formula, symmetry, system, theory, remark, result, experimental value
tetragonal CN2VZr2, "I4mm, No. 107", -, PBEsol, doubtful, density ρ 6.801 g/cm3; mean nearest-neighbour distance 2.129 Å; length of lattice vector a 3.167 Å; lattice constant c 13.31 Å; average Zr-site bond length (6 nearest neighbors) 2.247 Å, -
CuAu-ordered In0.5Ga0.5P, -, -, PBE, -, average electron effective mass 0.09 m₀, "In0.5Ga0.5P (alloy, F-43m): electron mass 0.092 m_e (film, optically detected cyclotron resonance)"
rock-salt rubidium fluoride, -, -, PBEsol, -, polycrystalline shear modulus in the Voigt-Reuss-Hill approximation 14.44 GPa; Young's modulus (Voigt–Reuss–Hill average) 37.16 GPa; elastic modulus C11 59.70 GPa; elastic modulus C12 13.65 GPa; elastic modulus C44 10.47 GPa; ν (Hill average) 0.286, "shear modulus 12.7 GPa (single crystal, Voigt-Reuss-Hill average of single-crystal constants), Young's modulus 33.35 GPa (NaCl structure, polycrystal, 298 K, Voigt-Reuss-Hill average of single-crystal constants, from single-crystal elastic constants), C11 55.25 GPa (NaCl structure, single crystal, 298 K, adiabatic, ultrasonic), C12 14 GPa (295 K), C44 9.25 GPa (NaCl structure, single crystal, 298 K, adiabatic, ultrasonic), Poisson's ratio 0.299 (rock salt, 295 K, Hill average of single-crystal constants, ultrasonic pulse)"
3C-carborundum, -, "(001)-plane biaxial strain: -3.6%, cell clamped out of plane", GW (G0W0@PBE), -, calculated E_gap 1.98 eV, "unstrained SiC (3C, F-43m): band gap 2.2 eV (bulk)"
cubic ordered K0.5Na1.5O, "Pn-3m, No. 224", -, SCAN, doubtful, hole effective mass (harmonic mean over directions) 4.986 m₀, -
zinc-blende boron monophosphide, -, uniaxially strained by +0.8% along [001], PBEsol, -, "ν (Hill average) 0.132; speed of sound (longitudinal, polycrystalline) 11.31 km/s; transverse elastic wave velocity in the polycrystal 7.364 km/s; θD^el 1062 K", "unstrained BP (F-43m): Poisson's ratio 0.19, Debye temperature 985 K"
cubic perovskite caesium calcium fluoride, "Pm-3m, No. 221", under 2 GPa pressure, HSE06, -, calculated Eg^dir 9.508 eV, -
tetragonal zirconium silicon telluride, "P4/nmm, No. 129", -, LAK, doubtful, density of states within about 0.2 eV of the Fermi energy 0.072 states/eV per atom, -